compound; space group; theory; remark; result
BaOsF6; R-3, rhombohedral; r2SCAN meta-GGA; the magnetic order is undecided; magnetic moment 0.25 μB per atom
CsSi3P3; P2/m, monoclinic; HSE06 hybrid DFT; -; calculated least direct gap 1.97 eV
Ba2IrGa; Pmmn, orthorhombic; r2SCAN meta-GGA; -; calculated band gap 0.00 eV
Cs2B9C2N7; Amm2, orthorhombic; r2SCAN meta-GGA; -; magnetic moment 0.00 μB per atom
Si: the Si(001) surface with 2 F added, structure 4a92a6; -; our DFT code (PBEsol); -; energy from the start -0.34 eV
Ba–As pair in the 30 nm Ga24In12N36 layer; -; VASP (PBE+U); -; "level above the valence edge 1.467 eV; barrier to electron capture 0.0149 eV"
CaY2S3; I4/mmm, tetragonal; r2SCAN meta-GGA; -; magnetic moment 0.00 μB per atom
K at the Al site of silica chabazite containing 0 Ge; -; r2SCAN-D4; -; "binding of CO2 42.9 kJ/mol; density 1.59 g/cm³; largest sphere that passes 3.3 Å"
TbCoGe3(131) surface; Cmmm, orthorhombic; PET-MAD, on a structure that it relaxed and DFT didn't; -; "adsorption energy of C by a learned potential, which relaxed the structure 2.74 eV; adsorption energy of CH3 by a learned potential, which relaxed the structure -0.17 eV; adsorption energy of C less that of CH3 by a learned potential, which relaxed the structure 2.91 eV"
aluminum-doped 4H-SiC with a doping concentration of 10^20.4 cm⁻³, annealed at 1200 °C after growth at 2200 °C, an anion share of 0.5 and a hydrogen pressure of 10^−1 bar; -; VASP (PBEsol with hybrid band edges); hydrogen from H2 or its compound with the anion, whichever gives it the lower chemical potential; "log10 of the holes per cm³ 17.72; acceptor level 0.354 eV; supersaturation 0.100 eV"
calcite-type scandium borate; R-3c, rhombohedral; r2SCAN meta-GGA; -; "hole self-trapping energy 0.73 eV; depth of the self-trapped hole's level 2.00 eV"
tetragonal hafnium dihydride(101) surface; -; r2SCAN meta-GGA; -; work function 3.67 eV
Rb5TeCl3; R3m, rhombohedral; HSE06 hybrid DFT; -; calculated least direct gap 2.59 eV
C in 10 nm of Ga20In16N36; -; HSE06 configuration-coordinate curves, with band edges from PBE+U shifted to HSE06; -; barrier to electron capture 0.165 eV
ReAl(001) surface; P4/nmm, tetragonal; RPBE; -; "adsorption energy of H by RPBE -0.67 eV; adsorption energy of CH3 by RPBE -0.21 eV; adsorption energy of H less that of CH3 by RPBE -0.46 eV"
La2ThSi2; P4/mbm, tetragonal; r2SCAN+rVV10; -; magnetic moment 0.29 μB per atom
AcZrN2; R-3m, rhombohedral; r2SCAN meta-GGA; -; magnetic moment 0.00 μB per atom
1:1:1 As/CH3/Sb-terminated Si(111) surface (ε = +1.4%); -; DFT (PBEsol); counted from the hydrogen-terminated face; added surface stress 0.319 N/m
ZnTe co-doped with 10^19.8 cm⁻³ P and 10^17.5 cm⁻³ S and grown at 1000 °C with an anion share of 0.2; -; VASP (PBEsol); -; "log10 of the holes per cm³ 19.80; acceptor level 0.0447 eV; log10 of the compensating charge per cm³ 15.43; supersaturation -0.315 eV"
aluminum orthoborate (AlBO3); P2_1/c, monoclinic; r2SCAN meta-GGA; -; "density 3.69 g/cm³; energy above competing phases 41 meV/atom; cohesive energy 6.58 eV/atom"
Zn2SnF6; P-31m; a hybrid's calculation of manganese's light (HSE06 ΔSCF on r2SCAN+U's structure, scaled to measurement); -; energy of Mn²⁺'s emission 1.96 eV
AcTlGe; Imma, orthorhombic; r2SCAN meta-GGA; -; calculated band gap 0.00 eV
Ti3Ta2Ga2C4; R-3m, rhombohedral; r2SCAN meta-GGA; -; "density 8.27 g/cm³; energy above competing phases 25 meV/atom; cohesive energy 6.79 eV/atom; states at Fermi level 0.43 per eV per atom"
Pt2AuGa(102) surface; P4/mmm, tetragonal; r2SCAN meta-GGA; -; surface energy 1.22 J/m²
AgNbOF4(100) surface; C2, monoclinic; r2SCAN+rVV10; -; surface energy 0.28 J/m²
Rh3TeS; P4mm, tetragonal; r2SCAN meta-GGA; -; magnetic moment 0.00 μB per atom
Cu6Ga4S9; P1; r2SCAN meta-GGA; -; volume 18.1 Å³ per atom
ThCr2Si2-type BaNi2As2; -; r2SCAN+rVV10; -; formation energy -0.76 eV per atom
monoclinic lanthanum disulfide; -; HSE06 hybrid DFT; -; calculated band gap 1.33 eV
MgCu2-type BaPd2; -; r2SCAN+rVV10; -; "density 9.23 g/cm³; energy above competing phases -90 meV/atom; cohesive energy 4.36 eV/atom; states at Fermi level 0.17 per eV per atom"
PtPbBi; P2_13, cubic; r2SCAN+rVV10; -; formation energy -0.19 eV per atom
indium antimonate (InSbO4); I4_1md, tetragonal; r2SCAN meta-GGA; -; magnetic moment 0.00 μB per atom